Simulation summary

PBEsol gives BaPbF6 (barium hexafluoroplumbate) (R-3m) a cell volume per atom of 15.8 Å³ per atom. Measurements on BaPbF6 (R-3m) find a volume of 15.08 Å³/atom (diffraction).
PBE gives HfMoP2 (Imm2) (-2.4% uniaxial strain along [100]) a cell volume per atom of 16.1 Å³ per atom.
PBEsol+U predicts that Bi2NiO6Si (R3) (remark: doubtful: this method may have relaxed the cell to another structure than the given one) has a cell volume per atom of 11.0 Å³ per atom.
PET-MAD-S 1.6+D3(BJ) (machine-learned potential) predicts that Al2As3BiGa2 (Pm) (-0.5% uniaxial strain along [100]) has a cell volume per atom of 24.6 Å³ per atom.